Computed values

DFT-PBEsol gives tetragonal ZrHfGe₂O₈ (I4̄, No. 82) ((001) in-plane biaxial strain of +1.6%) a calculated minimum direct energy gap of 3.630 eV. DFT-PBE gives TaNbV2N4 (Pm) an E_f of -1.1 eV per atom. MACE-MPA-0 (machine-learned potential) predicts that gallium antimonide has a compression modulus of 49 GPa. In experiments on it, the bulk modulus is 56.5 GPa. optB88-vdW gives MoSnS4 (P-6m2) a volume per atom of 20 Å^3/atom. r2SCAN+rVV10 gives tetragonal TiZrSr₂O₆ (P4/mmm, No. 123) a calculated minimum direct energy gap of 2.941 eV. GFN1-xTB (tight binding) gives SiGe3 (P-6m2) (+1% uniaxial strain along [1-100]) (remark: without LO-TO splitting) a highest optical phonon frequency at Γ of 368 cm-1. PBE0@PBE predicts that trigonal Zn₅MgO₆ (P31m, No. 157) ((101̄0) in-plane biaxial strain of +2%) has a calculated E_gap of 3.5 eV. PBE+D3(BJ) predicts that rhombohedral Ga₂TeSe (R3m, No. 160) has a calculated minimum direct energy gap of 0.357 eV. In experiments on GaTe0.5Se0.5 (alloy, monoclinic, C2/m), the band gap is 1.8 eV (nanostructure, photoluminescence).